According to GW (G0W0 from PBE), ScCu2GaO4 (P-3m1) (-1.6% uniaxial strain along [0001]) has a calculated band gap of 2.3 eV.
At the MACE-MPA-0 (machine-learned potential) level, a sheet of CoC2N2S2 (+1.5% uniaxial strain in its plane, at right angles to a shortest lattice vector) shows an E(ε) − E(0) of 1.954 meV atom⁻¹ and a uniaxial stress (tension positive) of 1.624 N/m.
According to DFT-r2SCAN, In2TeS (Fmmm) (biaxial ε∥ = +0.8%, (001) plane) has a lattice parameter a of 7.040 Å, a cell parameter along the b axis of 11.85 Å, a lattice constant c of 11.70 Å, a density of 5.299 g/cc, an average nearest-neighbor distance ⟨dNN⟩ of 2.838 Å and a minimum distance from Te to its nearest neighbors of 2.825 Å.
According to DFT-PBEsol, MgZn3O4 (Cc) (biaxial ε∥ = -1%, (001) plane) has a calculated band gap of 1.3 eV. Experimentally, Mg0.25Zn0.75O (alloy, wurtzite, P63mc) has a band gap of 3.8 eV (film, 300 K, optical absorption).